Simulation summary

Calculations on ZrTiSbP [P$\bar{3}$m1, No. 164] with r²SCAN yield an atomic volume of 19.7 A^3/atom. Calculations on monoclinic ULi3S4 [P2/c] with r²SCAN yield an atomic volume of 19.1 A^3/atom. With r²SCAN, we obtain for K$_{2}$ReO$_{3}$ [P6$_{3}$/mcm, No. 193] an atomic volume of 17.9 A^3/atom. With r²SCAN, we obtain for La$_{9}$In$_{5}$S$_{21}$ [R3, No. 146] an atomic volume of 24.8 A^3/atom. With r²SCAN, we obtain for Ca2Ag3ZnSn4 [P-4m2] an atomic volume of 23.9 A^3/atom. Calculations on La$_{4}$SbP$_{2}$Se [P2/m, No. 10] with r²SCAN+rVV10 yield an atomic volume of 29.5 A^3/atom. Calculations on Cs$_{3}$MgMn$_{2}$Cl$_{9}$ [R3m, No. 160] with r²SCAN+U+rVV10 yield an atomic volume of 27.2 A^3/atom. With r²SCAN, we obtain for Ca$_{3}$Pd$_{2}$Zn [Pnma, No. 62] an atomic volume of 24.5 A^3/atom. Calculations on ordered Ba$_{0.5}$Ca$_{0.5}$S [R$\bar{3}$m, No. 166] with r²SCAN+rVV10 yield an atomic volume of 27.5 A^3/atom. Calculations on Ba2Bi3 [Immm] with r²SCAN+rVV10 yield an atomic volume of 38.5 A^3/atom. Measurements on it find a volume of 38.43 Å³/atom (293 K, diffraction). With r²SCAN, we obtain for Ba3InAlGe2 [Imm2] an atomic volume of 33.3 A^3/atom. Calculations on Ca$_{3}$Ag$_{3}$Al$_{8}$ [Immm, No. 71] with r²SCAN yield an atomic volume of 20.2 A^3/atom. Calculations on Hg$_{2}$PuF$_{8}$ [C2, No. 5] with r²SCAN yield an atomic volume of 15.0 A^3/atom. With r²SCAN, we obtain for CuMgZn2S4 [I-42m] an atomic volume of 19.8 A^3/atom. With r²SCAN+U, we obtain for PbCdNiO$_{4}$ [Imma, No. 74] an atomic volume of 13.3 A^3/atom. With r²SCAN, we obtain for LaCdPO [R$\bar{3}$m, No. 166] an atomic volume of 20.4 A^3/atom. Calculations on SrIn$_{2}$Al$_{2}$ [I4/mmm, No. 139] with r²SCAN yield an atomic volume of 25.4 A^3/atom. Calculations on TlSnVCl$_{6}$ [P312, No. 149] with r²SCAN+U+rVV10 yield an atomic volume of 29.5 A^3/atom. Calculations on ScZr$_{2}$Co$_{3}$ [P4/mmm, No. 123] with r²SCAN yield an atomic volume of 16.3 A^3/atom. Calculations on KHf$_{2}$S$_{4}$ [P2/m, No. 10] with r²SCAN+rVV10 yield an atomic volume of 24.6 A^3/atom. With r²SCAN+rVV10, we obtain for La$_{7}$Bi$_{2}$SbN$_{2}$ [I4/mmm, No. 139] an atomic volume of 28.3 A^3/atom. With r²SCAN+rVV10, we obtain for Li$_{4}$CuAt$_{5}$ [R3m, No. 160] an atomic volume of 33.9 A^3/atom. With r²SCAN, we obtain for BaLa2YRu [P4/mmm] an atomic volume of 36.4 A^3/atom. With r²SCAN, we obtain for Rb4NaPu3O12 [Im-3m] an atomic volume of 16.1 A^3/atom.